AlPO4 (I-4) by PBE => conduction-band effective mass 0.57 m₀
CdPtH6 (R-3m) by HSE06@PBE => calculated E$_{g}$ (direct) 4.301 eV
PdCo (R-3m), -0.75% biaxial strain in the (0001) plane by MACE-MPA-0 (machine-learned potential) (remark: not the ground state) => strain energy E$_{s}$ 1.838 meV per atom, mean in-plane stress σ$_{∥}$ (positive = tensile) -2.982 GPa
Ga$_{2}$TaNbN$_{4}$ (P3m1), P3m1 site ordering, fraction of unlike pairs = 10% by MACE-MPA-0 (machine-learned potential) => highest Gamma-point phonon wavenumber of the calculated cell 616.1 cm-1, energy difference ΔE with respect to the P-6m2 arrangement having 40% dissimilar-atom pairs 46.70 meV per atom
HfNbTi2O8 (Pmmm) by r2SCAN => longest center-to-vertex distance in the O coordination polyhedron 2.049 angstrom
W$_{2}$Mo$_{3}$ (Fmmm) by LDA => calculated energy band gap 0.00 eV
MnZrO3 (R3c), -2% biaxial strain in the (0001) plane by r2SCAN => largest atomic spin magnetic moment 4.440 μB
AgCuO (Cmme), at p = 5 GPa by PET-OMAD-S (machine-learned potential) (remark: without LO-TO splitting) => ω$_{max}$(Γ) 664 cm-1
Sn$_{2}$SiGeO$_{8}$ (Immm), -2.25% (001) biaxial strain, out-of-plane dimension fixed by HSE06@PBE => calculated energy band gap 4.01 eV
MgHgZn$_{3}$Se$_{5}$ (R3m) by LAK (remark: doubtful: it includes the strain energy of another functional's geometry) => ΔE$_{f}$ -0.82 eV per atom
HfMoN$_{2}$ (P-3m1), P-3m1 site ordering, fraction of unlike pairs = 8% by r2SCAN => cell volume per atom 11.0 A^3/atom
TaIrCo$_{2}$ (P4/mmm) by revPBE => lowest q = 0 optical phonon frequency ν$_{opt}$ (minus sign if imaginary) 120.0 cm-1
Sc$_{3}$Al$_{2}$N$_{5}$ (R-3m) by PBEsol => conduction-band effective mass 0.32 m₀
B$_{2}$NP (P3m1) by RPBE => conduction-band effective mass 0.43 m₀
stannite Ag$_{2}$ZnSnS$_{4}$ by optB88-vdW => cell volume per atom 23.9 A^3/atom
W2SSe3 (P3m1) by PBE+D3(BJ) => unit-cell edge length a 3.245 angstrom, c-axis lattice parameter 12.61 angstrom, mass per unit volume 9.196 g/cm³, mean nearest-neighbour distance 2.493 angstrom, shortest W–neighbor distance in the first coordination shell 2.419 angstrom, longest center-to-vertex distance in the W coordination polyhedron 2.535 angstrom
Ba$_{4}$BiSb (I4mm), biaxially strained by -0.8% in the (001) plane by PBE => ε$_{zz}$ (z normal to the (001) plane) 0.373 %
AgCs2F6Sc (Fm-3m), fixed Cs2AgGaF6 cell by MACE-MPA-0 (machine-learned potential) => lowest q = 0 optical phonon frequency ν$_{opt}$ (minus sign if imaginary) 67.67 cm-1
ZrTi3Si3Ge (Pm), +3.6% biaxial strain in the (001) plane by r2SCAN => longest center-to-vertex distance in the Ti coordination polyhedron 2.978 angstrom, ε$_{zz}$ (z normal to the (001) plane) -2.854 %
Zr$_{2}$NiP (P2$_{1}$/m), biaxially strained by +1.6% in the (001) plane by MACE-MPA-0 (machine-learned potential) => strain energy E$_{s}$ 6.497 meV per atom, mean in-plane stress σ$_{∥}$ (positive = tensile) 3.864 GPa
CaZrAs$_{2}$Si$_{2}$ (Imm2) by PET-OMat-S (machine-learned potential) => ΔE$_{f}$ -0.31 eV per atom
B2 AlPd by PBE (remark: doubtful) => mean Fermi velocity ⟨v$_{F}$⟩ 9.861 10⁵ m/s
ZrTiO4 (Cmmm), +1.6% biaxial strain in the (100) plane by RPBE => calculated energy band gap 2.10 eV [measured: unstrained ZrTiO4 (alloy, Pbcn): band gap = 3.65 eV (diffuse reflectance at room temperature)]
VMoSi$_{4}$ (Cmmm) by r2SCAN => cell volume per atom 13.0 A^3/atom